## Cr-Ir-Rh compound Cr$_{6}$IrRh in Pm$\bar{3}$, +1% biaxial strain in the (001) plane
PET-OMat-S (machine-learned potential) results
volume: 12.7 Å³ per atom

## Mg-Y-Cu compound MgYCu$_{4}$ in F$\bar{4}$3m
PBEsol results
volume: 15.1 Å³ per atom

## ScTaO4 in I41/a, at 20 GPa
r2SCAN results
volume: 9.9 Å³ per atom

## lithium ytterbium silicide LiYbSi in P$\bar{6}$m2
PBEsol results
volume: 19.9 Å³ per atom

## indium aluminum phosphide InAlP$_{2}$ in P$\bar{4}$m2, +3% uniaxial strain along [001]
MACE-MPA-0 (machine-learned potential) results
volume: 23.7 Å³ per atom

## ZrNbSi2Bi2 in P4mm, +2.4% uniaxial strain along [001]
mBEEF results
volume: 20.2 Å³ per atom

## Pb$_{3}$Mg$_{3}$S$_{2}$Se$_{4}$ in P$\bar{3}$m1
PBEsol results
volume: 23.4 Å³ per atom

## WNbRu4Co2 in Pmm2
SevenNet-0 (machine-learned potential) results
volume: 13.9 Å³ per atom

## C$_{6}$Cl$_{2}$N$_{2}$S$_{4}$ in P2$_{1}$/c
r2SCAN+D3(BJ)-ATM results
volume: 16.8 Å³ per atom
lab value: volume = 16.90 Å³/atom (293 K, diffraction)

## Mo$_{4}$AuGeC$_{2}$ in P$\bar{6}$m2, -1.6% uniaxial strain along [11-20]
HSE06 results
volume: 13.3 Å³ per atom

## anti-CdI2-type dititanium oxide
MS0 results
volume: 12.2 Å³ per atom

## hafnium chromium carbide HfCr$_{2}$C$_{2}$ in R$\bar{3}$m
PBEsol results
volume: 10.7 Å³ per atom

## Sc-Cu compound Sc$_{3}$Cu$_{4}$ in I4/mmm, -1.6% biaxial strain in the (001) plane
PBEsol results
volume: 15.8 Å³ per atom

## lanthanum dicarbide in C2/m
HSE06 results
volume: 15.6 Å³ per atom
lab value: LaC2 (I4/mmm): volume = 16.95 Å³/atom (diffraction)

## copper indium gallium oxide Cu$_{2}$InGaO$_{4}$ in P$\bar{6}$m2
BEEF-vdW results
volume: 13.0 Å³ per atom

## Y-Ga compound YGa in Cmcm, -1% uniaxial strain along [100]
PBEsol results
volume: 23.1 Å³ per atom
lab value: unstrained YGa (Cmcm): volume = 23.79 Å³/atom (diffraction)

## hafnium niobium tungsten carbide Hf$_{2}$Nb$_{2}$WC$_{5}$ in R3m, +1.6% biaxial strain in the (0001) plane
HSE06 results
volume: 11.6 Å³ per atom

## cubic Mn$_{3}$Ga in Fm$\bar{3}$m, at 3 GPa
r2SCAN results
remark: doubtful: the cell isn't fully relaxed
volume: 12.3 Å³ per atom

## wurtzite magnesium selenide in P6$_{3}$mc, -2.25% uniaxial strain along [11-20]
PET-MAD-S 1.6 (machine-learned potential) results
volume: 26.2 Å³ per atom

## zircon-type gadolinium vanadate, +1% uniaxial strain along [110]
MACE-MPA-0 (machine-learned potential) results
volume: 14.3 Å³ per atom
lab value: unstrained GdVO4 (I41/amd): volume = 13.63 Å³/atom (diffraction)

## CsRbCaFeH$_{6}$ in P3m1
HSE06 results
volume: 18.7 Å³ per atom

## Al$_{8}$SiCN$_{4}$S$_{2}$ in Amm2, -3% uniaxial strain along [100]
MACE-MPA-0 (machine-learned potential) results
volume: 13.8 Å³ per atom

## C16H4Br4N4 in P-1, +1.2% biaxial strain in the (100) plane
r2SCAN+D4 results
volume: 13.7 Å³ per atom

## magnesium indium phosphide Mg$_{3}$In$_{2}$P$_{4}$ in C2/c, at 6 GPa
HSE06 results
volume: 20.6 Å³ per atom